Ga4Al3P2As5 [Imm2], pressure: 4 GPa | HSE06 | calculated band gap: 2.01 eV
Hf3FeRh2 intermetallic [P4/mmm] | MS2 | DOS within ~0.2 eV of EF: 0.706 states/eV per atom | spin polarization around the Fermi energy: 23.82 % | maximum atom-resolved spin moment: 1.245 μ_B
Ca2AuO2Cl [R-3m], +2% (0001) biaxial strain | MS0 (remark: doubtful) | directionally averaged hole effective mass (harmonic mean): 7.160 m0
Nb5In3 intermetallic [Cmmm], lattice parameters set to Hf5In3 values | r2SCAN-L | DOS within ~0.2 eV of EF: 0.873 states/eV per atom
TiGe [P4/mmm] | PBEsol (remark: doubtful: the cell is unstable against strain in DFT) | elastic stiffness constant C11: 215.2 GPa | elastic stiffness constant C12: 64.64 GPa | elastic stiffness constant C13: 97.77 GPa | elastic stiffness constant C33: 226.0 GPa | elastic stiffness constant C44: 34.67 GPa
Co2LiSi [Fm-3m] | r²SCAN | elastic stiffness constant C44: 145.9 GPa | Poisson's ratio (Voigt–Reuss–Hill average): 0.214 | aggregate compressional wave velocity VP: 7.627 km s⁻¹ | polycrystalline shear wave velocity: 4.599 km s⁻¹ | elastic-constant Debye temperature TD: 705.4 K
icosahedral boron arsenide (B6As), sheared by +2.25% between the [0001] and [11-20] axes | HSE06@PBE | calculated band gap: 3.27 eV [experiment: unstrained B6As (R-3m): band gap 3.2 eV]
VMnFeGa intermetallic [F-43m], under uniaxial strain of +1.2% in the [111] direction | PBEsol | net magnetization: 0.23 Bohr magnetons per atom [experiment: unstrained VMnFeGa (alloy, disordered L2_1-type Heusler, Fe/Mn mixed 50:50, Fm-3m): saturation moment per atom 0.23 μB (5 K, isothermal magnetization)]
Y5AsSe4 [Immm] | HSE06 | DOS within ~0.2 eV of EF: 0.392 states/eV per atom
MgZrCo2 intermetallic [Fm-3m] | r²SCAN | bulk modulus: 144 GPa
Ni2CuAl4 intermetallic [C2/m] | PBEsol | bulk modulus: 117 GPa
Hf3Au3Zn3Al2Ga [P-1] | r²SCAN | DOS within ~0.4 eV of EF: 0.418 states/eV per atom
magnesium tin chloride MgSn2Cl6 [C2/m] | rVV10 | effective mass of electrons: 0.61 m0
xenon [Fmmm] | r2SCAN+D3(BJ) | E − E_fcc: 22.48 meV atom⁻¹
ε-Ag3Sn [Pmmn], +2% biaxial strain in the (100) plane | r²SCAN (remark: doubtful) | DOS within ~0.2 eV of EF: 0.278 states/eV per atom | strain energy per atom: 5.188 meV atom⁻¹
Ni3InSnS2 [R-3m], -1.5% biaxial strain in the (0001) plane | r²SCAN | out-of-plane strain normal to (0001): 1.018 %
sodium hexafluoroiridate(IV) [P-31m], +0.5% (0001) biaxial strain | r2SCAN+rVV10 | maximum atom-resolved spin moment: 0.600 μ_B
PdS6Br2 [P-1], -0.5% uniaxial strain along [001] | HSE06 | calculated direct band gap: 1.958 eV
TaCo2 [Fd-3m], -1.5% biaxial strain in the (001) plane | HSE06 | calculated band gap: 0.00 eV
PtNiAl2 intermetallic [P4/mmm] | LDA (remark: doubtful: it includes the strain energy of another functional's geometry) | structural energy difference relative to the Fm-3m form: 17.58 meV atom⁻¹
ordered Sc3Sn0.5Ge0.5Se2 [C2/m] | PBEsol | ΔEf: -1.37 eV atom⁻¹
MgScNO [Pbcm], at 3 GPa | HSE06 | maximum distance from N to its first-shell neighbors: 2.184 angstrom | volumetric strain: -1.905 %
lead zinc oxide PbZn2O3 [Immm], pressure: 10 GPa | HSE06 | calculated direct band gap: 2.858 eV
iron germanide Fe9Ge [C2/m], under uniaxial strain of +0.8% in the [001] direction | PBEsol | cell volume per atom: 11.2 A^3/atom